Task: estimate the LAK result for BaTaSbO6 (No. 216).
Answer: volume 14.2 A^3/atom

Task: estimate the MACE-MPA-0 (machine-learned potential) result for La2Ta2O9 (No. 12).
Answer: volume 15.1 A^3/atom

Q: What does DFT (r2SCAN) give for Au2AgSn (No. 38)?
A: The volume is 19.1 A^3/atom.

Task: estimate the GFN1-xTB (tight binding) result for SiC (No. 24).
Answer: volume 11.6 A^3/atom
In experiments on SiC (R3m), the volume is 10.33 Å³/atom (diffraction).